compound  space group  case  method  remark  theoretical Eg (direct) [eV]  lab value
CuLu₃GeS₇  P6₃, no. 173  external pressure of 10 GPa  DFT-HSE06  -  2.755  -
C₈O₄Se₂  Pca2₁, no. 29  keeping the C₈O₄S₂ lattice  rVV10  -  1.106  -
PbGe₄Se₅  Immm, no. 71  -  DFT-HSE06  -  0.285  -
CHCl₃  P6₃, no. 173  external pressure of 3 GPa  TASK  -  6.105  -
alpha-Li₃N  -  -1% isotropic strain within the (0001) plane  DFT-HSE06  -  2.248  -
1T-PtS₂  -  -  GW (G0W0@HSE06)  -  1.859  -
La₂BaO₄  Cmcm, no. 63  +1.5% strain along the [100] axis, no transverse cell relaxation  DFT-HSE06  -  3.963  -
TaI₅  P1̄, no. 2  external pressure of 6 GPa  HSE06+D3(BJ)  -  1.122  -
B₆NP₄As  P3m1, no. 156  external pressure of 5 GPa  r2SCAN0  -  1.942  -
alpha-SnSe  -  +2.25% shear, axes [010] and [001]  vdW-DF2  -  1.118  unstrained SnSe (orthorhombic layered Pmcn, Pnma): smallest direct gap 1.05 eV (300 K, polarised white-light reflection/transmission)
WSe3  P4/mbm  -  DFT-PBEsol  -  0.617  -
ZnLiKO₂  C2/m, no. 12  -  DFT-HSE06  -  3.946  -
SnIn₅Sb₂AsTe  P1, no. 1  -  DFT-r2SCAN  doubtful: the gap is so narrow that the bands may be crossed or inverted  0.038  -
Rb4O8ICl3  Imm2  +2% uniaxial strain along [010]  DFT-HSE06  -  3.112  -
ordered CdS₀.₇₅Se₀.₂₅  Pm, no. 6  -  GLLB-SC  -  1.995  -
KPH  P1  +3% uniaxial strain along [100]  GW (G0W0@r2SCAN)  -  3.904  -